CHGNet 0.3.0 (machine-learned potential) gives Gadox (Gd2O2S) (under biaxial strain of +0.75% in the (11-20) plane) an average volume per atom of 17.5 Å³/atom. When unstrained Gd2O2S (P-3m1) is measured, the volume is 17.15 Å³/atom (293 K, diffraction).
DFT-PBEsol gives Ti2WPt3 [P3m1] (at 9 GPa) a relative change in volume ΔV/V_0 of -3.559 %.
DFT-r2SCAN predicts that B5NPSb3 [Cm, no. 8] has a density of states within about 0.2 eV of the Fermi energy of 0.035 states/eV per atom.
vdW-DF-C09 gives Hf3IrAu2Al3 [P-62m, no. 189] a density of states within about 0.2 eV of the Fermi energy of 0.510 states/eV per atom.
DFT-r2SCAN predicts that trirutile ZnTa2O6 (under biaxial strain of +1% in the (100) plane) has a lattice parameter c of 9.301 Å, a crystal density of 8.315 g/cc, a mean NN distance of 2.001 Å, a minimum first-shell coordination distance d_min of O of 1.985 Å, a longest O bond length in the first coordination shell of 2.147 Å and a strain perpendicular to the (100) plane of -1.222 %.
DFT-PBEsol predicts that U2N2Se [P-3m1] has an average volume per atom of 16.6 Å³/atom.
DFT-r2SCAN predicts that Ta4Co3 [P6/mmm] has an average volume per atom of 14.4 Å³/atom.
PET-OMat-S (machine-learned potential) predicts that Ga7P6Sb [R3m, no. 160] (remark: without LO-TO splitting) has a highest optical phonon frequency at Γ of 367 cm-1.